PET-MAD-S 1.6 (machine-learned potential) gives rhombohedral hafnium tantalum niobium carbide HfTa2NbC4 (R3m) a c44 of 202.7 GPa, a Poisson's ratio (Voigt–Reuss–Hill average) of 0.244, a longitudinal sound velocity v_l (polycrystalline) of 6.077 km s⁻¹, a transverse wave speed c_T in a polycrystalline solid of 3.536 km s⁻¹ and a Debye temperature derived from elastic moduli of 518.2 K.

PBE predicts that trigonal calcium lead hydride Ca2PbH6 (P-3m1) has a c44 of 23.20 GPa.

PET-OMat-S (machine-learned potential) predicts that trigonal cobalt nickel germanide Co2NiGe6 (P-3m1) has a c44 of 40.45 GPa.

rVV10 predicts that cubic intermetallic Li2AgSn (Fm-3m) has a c44 of 36.84 GPa and a Poisson's ratio (Voigt–Reuss–Hill average) of 0.316.

SevenNet-l3i5 (machine-learned potential) predicts that trigonal ordered In0.5Al0.5N (P3m1) has a c44 of 58.63 GPa, a Poisson's ratio (Voigt–Reuss–Hill average) of 0.297, a H_V (empirical estimate) of 10.45 GPa, a longitudinal sound velocity v_l (polycrystalline) of 6.728 km s⁻¹, a transverse wave speed c_T in a polycrystalline solid of 3.613 km s⁻¹ and a Debye temperature derived from elastic moduli of 507.0 K.

PET-OMat-S (machine-learned potential) predicts that trigonal GeMo3C3Sn (P3m1) has a c44 of 14.50 GPa.

rigid-ion Morse (force field) predicts that rhombohedral magnesium zinc tin oxide MgZnSn2O6 (R3) has a c44 of 47.20 GPa, a Poisson's ratio (Voigt–Reuss–Hill average) of 0.312, a longitudinal sound velocity v_l (polycrystalline) of 6.159 km s⁻¹, a transverse wave speed c_T in a polycrystalline solid of 3.222 km s⁻¹ and a Debye temperature derived from elastic moduli of 477.6 K.

PET-MAD-S 1.6 (machine-learned potential) gives trigonal indium gallium phosphide In2GaP3 (P3m1) a c44 of 31.85 GPa.

PET-OMat-S (machine-learned potential) gives trigonal tin oxide SnO2 (P3221) a c44 of 10.29 GPa.

r2SCAN+rVV10 predicts that tetragonal indium silver oxide InAgO (P4/mmm) has a c44 of 5.97 GPa.

PET-MAD-S 1.6+D3(BJ) (machine-learned potential) predicts that hexagonal ordered InSe0.5S0.5 (P-6m2) has a c44 of 9.87 GPa.

PET-OMAD-S+D3(BJ) (machine-learned potential) predicts that tetragonal scandium gallium aluminum nitride ScGaAl2N4 (P-42m) has a c44 of 98.34 GPa, a Poisson's ratio (Voigt–Reuss–Hill average) of 0.322, a longitudinal sound velocity v_l (polycrystalline) of 8.292 km s⁻¹, a transverse wave speed c_T in a polycrystalline solid of 4.251 km s⁻¹ and a Debye temperature derived from elastic moduli of 630.2 K.

MACE-MPA-0 (machine-learned potential) predicts that Co2Ag3Cu11 (P3m1) has a c44 of 35.53 GPa.

PBE gives cubic titanium silicide TiSi (Fm-3m) a c44 of 0.97 GPa and a Poisson's ratio (Voigt–Reuss–Hill average) of 0.408.

PET-MAD-S 1.6 (machine-learned potential) gives rhombohedral In2BAl2As5 (R3m) a c44 of 32.66 GPa.

PBEsol predicts that B2 MgAg (Pm-3m) has a c44 of 55.98 GPa, a direction-averaged Drude plasma frequency of 8.510 eV, a product of resistivity and electron mean free path, averaged over directions of 9.132 10⁻¹⁶ Ω m², a Poisson's ratio (Voigt–Reuss–Hill average) of 0.314, a longitudinal sound velocity v_l (polycrystalline) of 4.291 km s⁻¹ and a transverse wave speed c_T in a polycrystalline solid of 2.233 km s⁻¹. As measured, it has a C44 of 47.5 GPa (at 300 K, by ultrasonic pulse-echo, on a single crystal).

PBE gives cubic intermetallic TaWMoAl (F-43m) a c44 of 98.35 GPa, a direction-averaged Drude plasma frequency of 5.324 eV, a product of resistivity and electron mean free path, averaged over directions of 6.984 10⁻¹⁶ Ω m² and a Poisson's ratio (Voigt–Reuss–Hill average) of 0.424.

MACE-MPA-0 (machine-learned potential) predicts that hexagonal Ru3Ta3Ge2Si (P-6) has a c44 of 94.82 GPa.

MACE-MPA-0 (machine-learned potential) predicts that rhombohedral lithium tantalum niobium oxide Li2TaNbO6 (R-3) has a c44 of 105.3 GPa, a Poisson's ratio (Voigt–Reuss–Hill average) of 0.225, a longitudinal sound velocity v_l (polycrystalline) of 6.817 km s⁻¹, a transverse wave speed c_T in a polycrystalline solid of 4.063 km s⁻¹ and a Debye temperature derived from elastic moduli of 601.7 K.

PET-OMat-S (machine-learned potential) gives trigonal AlGa2Sb2As (P3m1) a c44 of 27.53 GPa, a Poisson's ratio (Voigt–Reuss–Hill average) of 0.242, a H_V (empirical estimate) of 4.724 GPa, a longitudinal sound velocity v_l (polycrystalline) of 4.360 km s⁻¹, a transverse wave speed c_T in a polycrystalline solid of 2.544 km s⁻¹ and a Debye temperature derived from elastic moduli of 277.4 K.

PET-OMat-S+D3(BJ) (machine-learned potential) gives rhombohedral scandium yttrium aluminum nitride Sc4YAl2N7 (R3m) a c44 of 138.4 GPa.

PBE gives tetragonal HfSiS (P4/nmm) a c44 of 92.09 GPa, a Poisson's ratio (Voigt–Reuss–Hill average) of 0.227, a longitudinal sound velocity v_l (polycrystalline) of 5.774 km s⁻¹, a transverse wave speed c_T in a polycrystalline solid of 3.433 km s⁻¹ and a Debye temperature derived from elastic moduli of 442.0 K.

PBEsol predicts that B1 ZrC has a c44 of 156.6 GPa, a Poisson's ratio (Voigt–Reuss–Hill average) of 0.207, a longitudinal sound velocity v_l (polycrystalline) of 8.325 km s⁻¹, a transverse wave speed c_T in a polycrystalline solid of 5.059 km s⁻¹ and a Debye temperature derived from elastic moduli of 713.7 K. In the lab, it shows a C44 of 159.3 GPa (rock salt, single crystal), a Poisson's ratio of 0.2 (face-centred cubic), a longitudinal speed of sound of 8.24 km/s (298 K) and a Debye temperature of 649 K (calorimetric, per gram-atom of alloy, low-temperature heat capacity).

PET-OMat-S (machine-learned potential) predicts that rhombohedral aluminum scandium iron oxide AlScFe2O6 (R3) has a c44 of 90.95 GPa, a Poisson's ratio (Voigt–Reuss–Hill average) of 0.293, a longitudinal sound velocity v_l (polycrystalline) of 8.341 km s⁻¹, a transverse wave speed c_T in a polycrystalline solid of 4.513 km s⁻¹ and a Debye temperature derived from elastic moduli of 686.0 K.

PBE predicts that cubic intermetallic NbMo (Pm-3m) (on the lattice of WMo) has a c44 of 78.37 GPa, a Poisson's ratio (Voigt–Reuss–Hill average) of 0.334, a longitudinal sound velocity v_l (polycrystalline) of 6.370 km s⁻¹, a transverse wave speed c_T in a polycrystalline solid of 3.178 km s⁻¹ and a Debye temperature derived from elastic moduli of 421.5 K. As measured, unstrained Nb0.5Mo0.5 (alloy, bcc, Im-3m) has a Debye temperature of 380 K (calorimetric).

PET-MAD-S 1.6 (machine-learned potential) gives MgTl2As2 (R-3m) a c44 of 15.88 GPa.

PET-OMAD-S (machine-learned potential) gives VGe2Sb (R3m) a c44 of 30.11 GPa.

MACE-MPA-0+D3(BJ) (machine-learned potential) gives trigonal BiSb5Se6 (P3m1) a c44 of 24.26 GPa.

PBE gives tetragonal Cd4YSbO4 (P4/mmm) a c44 of 29.42 GPa, a Poisson's ratio (Voigt–Reuss–Hill average) of 0.345, a longitudinal sound velocity v_l (polycrystalline) of 4.101 km s⁻¹, a transverse wave speed c_T in a polycrystalline solid of 1.995 km s⁻¹ and a Debye temperature derived from elastic moduli of 252.5 K.

PET-OMAD-S (machine-learned potential) gives trigonal Sn4Ge7Si (P3m1) a c44 of 22.87 GPa, a Poisson's ratio (Voigt–Reuss–Hill average) of 0.281, a H_V (empirical estimate) of 4.137 GPa, a longitudinal sound velocity v_l (polycrystalline) of 4.117 km s⁻¹, a transverse wave speed c_T in a polycrystalline solid of 2.271 km s⁻¹ and a Debye temperature derived from elastic moduli of 253.2 K.

SevenNet-0 (machine-learned potential) gives Cu2InAlO4 (P-3m1) a c44 of 17.11 GPa, a Poisson's ratio (Voigt–Reuss–Hill average) of 0.376, a longitudinal sound velocity v_l (polycrystalline) of 5.759 km s⁻¹, a transverse wave speed c_T in a polycrystalline solid of 2.568 km s⁻¹ and a Debye temperature derived from elastic moduli of 375.2 K.

PET-OMat-S (machine-learned potential) predicts that WMoN2 (P-3m1) has a c44 of 279.2 GPa.